First-principles data

PbGeO4 [Pnc2] | PET-MAD-S 1.6 (machine-learned potential) | average volume per atom: 11 Å³ per atom
CoSi [Pnma], (001)-plane biaxial strain: +2.4% | GFN1-xTB (tight binding) (remark: doubtful: it relaxed to a cell whose proportions differ from the given one's by over 8%) | average volume per atom: 13 Å³ per atom
In2NSb [Pmc21] | WC | average volume per atom: 24 Å³ per atom
AlNiPt2 [P4/mmm] | DFT-PBEsol | average volume per atom: 13 Å³ per atom
ZnHgCd2Se4 [Cm] | DFT-r2SCAN | average volume per atom: 27 Å³ per atom
CdCs2GeS4 [I-4] | DFT-r2SCAN | average volume per atom: 31 Å³ per atom
Zn3MgS3Se [P3m1] | DFT-PBEsol | average volume per atom: 21 Å³ per atom
cubic CaF2, relaxed from the fluorite structure | DFT-r2SCAN | average volume per atom: 13 Å³ per atom; vs measured: volume = 13.58 Å³/atom (diffraction)
TiZrSe2S4 [Pm] | rVV10 | average volume per atom: 21 Å³ per atom
OsO4 [I-42m], P = 4 GPa | HSE06+D3 | average volume per atom: 14 Å³ per atom; vs measured: OsO4 (C2) at ambient pressure: volume = 16.43 Å³/atom (diffraction)
ZnBe3At8 [C2] | rVV10 | average volume per atom: 38 Å³ per atom
Mg3CdO4 [Cmmm] | PET-OMat-S (machine-learned potential) | average volume per atom: 11 Å³ per atom